{"compound": "MgZnPbSnS4", "space_group": "P2/m", "method": "rMS-RPBEl", "calculated E_g [eV]": 0.00}
{"compound": "MoSSe", "space_group": "P2₁/m", "system": "on the lattice of ZrSSe", "method": "optB86b-vdW", "calculated E_g [eV]": 0.00, "experimental value": "MoSSe (P3m1): band gap 1.96 eV (film, 1 layer, 13 K, scanning tunnelling spectroscopy)"}
{"compound": "cadmium lead fluoride (CdPbF₆)", "space_group": "R3̄", "method": "GW (G0W0@HSE06)", "calculated E_g [eV]": 6.00}
{"compound": "Sr₂SCl₂", "space_group": "R3̄m", "system": "on the lattice of Sr2SBr2", "method": "HSE06+D3", "calculated E_g [eV]": 5.00}